Computed values

At the OFR2 level, Sb₂Sc₃Te (space group P3̄m1, #164) (on the lattice of Y3Sb2Te) shows a computed energy band gap of 0.00 eV.
According to HSE06@PBE, ordered Sn₀.₂₅Si₀.₇₅O₂ (space group C2, #5) (+4.5% biaxial strain in the (001) plane, other dimensions held) (remark: doubtful: the cells may differ in a second way, such as a distortion that only some of them made, so their differences needn't come from the stated change) has a computed minimum direct band gap of 5.534 eV.
At the HSE06 level, AlGa₃N₃P (space group Ima2, #46) (remark: doubtful: it includes the strain energy of another functional's geometry) shows an energy relative to the R3m ordering of 18.94 meV atom⁻¹.
According to PBEsol, O₄TaTi (space group P2/c, #13) has a mean atomic volume of 11.0 Å³ per atom.
At the BEEF-vdW level, In₄Se₇Sn (space group P3̄m1, #164) shows a mean atomic volume of 28.3 Å³ per atom.
According to PBEsol, Al₄Hf₂Y (space group I4/mmm, #139) (-0.8% biaxial strain in the (001) plane) has a mean atomic volume of 19.6 Å³ per atom.
At the r2SCAN level, H₄SrTi (space group R3̄m, #166) (at 4 GPa) shows a density of states within about 0.2 eV of the Fermi energy of 0.313 states/eV per atom.
According to r2SCAN, Ag₂Ni₂W (space group C2/m, #12) has a mean atomic volume of 14.2 Å³ per atom.
According to SOGGA11, wurtzite ZnSe (space group P63mc) (+3% uniaxial strain along [11-20]) has a mean atomic volume of 24.4 Å³ per atom. In experiments on unstrained ZnSe (P63mc), the volume is 22.39 Å³/atom (diffraction).
At the vdW-DF-C09 level, GaMo (space group Pnma, #62) (remark: doubtful: it includes the strain energy of another functional's geometry) shows an E_form of 0.17 eV atom⁻¹.
At the TASK level, HfNbPtS6 (space group P3m1) (-4.5% biaxial strain in the (0001) plane) shows a density of states within about 0.2 eV of the Fermi energy of 0.217 states/eV per atom.
According to N12, ordered Zr₀.₅Ti₀.₅PtSi (space group P4̄m2, #115) has an incompressibility of 174 GPa.
According to PET-OMat-S (machine-learned potential), Ni₂PdSn₂ (space group P3m1, #156) has an E_form of -0.32 eV atom⁻¹.
At the PBEsol level, GaSe (space group I4/mmm, #139) shows an E_form of -0.40 eV atom⁻¹. Experimentally, GaSe (phase not stated) has a formation enthalpy of -161.2 kJ/mol, or -0.8354 eV/atom.
At the MS-PBEl level, NbCo (space group Pnma) shows a density of states within about 0.4 eV of the Fermi energy of 1.005 states/eV per atom.
According to r2SCAN, Fe₇Ni₂ (space group P3̄m1, #164) has an E_form of -0.04 eV atom⁻¹.